Crystal; Space group; System; Functional; Result; measured
ordered Ba0.25Ca0.75O; Cmmm; -; TM; calculated lowest direct bandgap 2.756 eV; -
MgGeN2; R3m; +1% strain along [0001], no Poisson relaxation; hybrid DFT (HSE06); "calculated lowest direct bandgap 1.480 eV; E_strain 1.108 meV atom⁻¹; longitudinal stress in uniaxial tension (+) or compression (−) 3.135 GPa"; MgGeN2 (Pna21): band gap 4.28 eV (film, optical transmittance)
gamma-Mg2GeO4; -; +3.6% strain along [001], no Poisson relaxation; hybrid DFT (HSE06); calculated lowest direct bandgap 4.916 eV; Mg2GeO4 (spinel, Fd-3m): optical gap 5.1 eV (film, spectroscopic ellipsometry)
Pb4SSe2Te; R3m; -; DD-r²SCANH; calculated lowest direct bandgap 0.969 eV; -
Li3SeO4F; P-43m; -; TASK; calculated lowest direct bandgap 6.554 eV; -
PbLa2TiO6; P21/c; -; DFT (PBEsol); calculated lowest direct bandgap 1.942 eV; -
Cs2Ga2As2O; C2/m; under +4.5% shear between [100] and [010]; DFT (LDA); calculated lowest direct bandgap 1.042 eV; -
LaHTe2; P21/m; -; r²SCAN+D3(BJ); calculated lowest direct bandgap 1.590 eV; -
Y5AlN6; Cmmm; using the Sc5AlN6 cell parameters; hybrid DFT (HSE06); calculated lowest direct bandgap 0.585 eV; -
ordered Mg0.5Cd0.25Hg0.25Te; P3m1; under biaxial strain of +2% in the (0001) plane, other dimensions fixed; hybrid DFT (HSE06); "calculated lowest direct bandgap 1.209 eV; E_strain 7.452 meV atom⁻¹; mean biaxial stress (tension positive) 1.655 GPa"; -
HfSn2S3Se3; P3m1; -; DFT (LDA); calculated lowest direct bandgap 1.096 eV; -
Rb2AuBi; Cmcm; -; DD-r²SCANH+SOC; calculated lowest direct bandgap 1.742 eV; -
Sr2Sc3InO8; Cm; ε_biax = +2.25% in the (100) plane; DFT (r2SCAN); calculated lowest direct bandgap 3.575 eV; -
cubic CdO2; Pa-3; -2.4% biaxial strain in the (110) plane; hybrid DFT (HSE06); "calculated lowest direct bandgap 3.130 eV; E_strain 7.863 meV atom⁻¹; mean biaxial stress (tension positive) -4.195 GPa"; -
ordered ZnSe0.6S0.2Te0.2; Cm; -; hybrid DFT (HSE06); calculated lowest direct bandgap 1.998 eV; -
beta-PtO2; -; uniaxially strained by -4.5% along [001]; DFT (PBEsol); calculated lowest direct bandgap 1.130 eV; -
SrTa2O6; P4/mmm; -; DFT (LDA); calculated lowest direct bandgap 2.688 eV; SrTa2O6 (orthorhombic, Pnma): band gap 4.4 eV
ordered PbSe0.8Te0.2; C2/m; uniaxially strained by +0.75% along [001]; hybrid DFT (HSE06); "calculated lowest direct bandgap 0.881 eV; E_strain 0.249 meV atom⁻¹; longitudinal stress in uniaxial tension (+) or compression (−) 0.354 GPa"; -
CuIrSiS4; Imma; -; SOGGA; calculated lowest direct bandgap 1.178 eV; -
CsNaPH; P3m1; -; GW (G₀W₀@HSE06); calculated lowest direct bandgap 2.882 eV; -
Ba2AgAuSb2; Pc; uniaxially strained by +1% along [100]; hybrid DFT (HSE06); calculated lowest direct bandgap 0.459 eV; -
ordered Sc0.5Al0.5N; P3m1; ε_biax = -1.6% in the (0001) plane; RS-DDH; calculated lowest direct bandgap 4.377 eV; -
BeZn3Te4; I-42m; -; DD-r²SCANH+SOC; calculated lowest direct bandgap 2.744 eV; -
Ti2SnSSe5; P3m1; -; HSE06+D3(BJ); calculated lowest direct bandgap 0.498 eV; -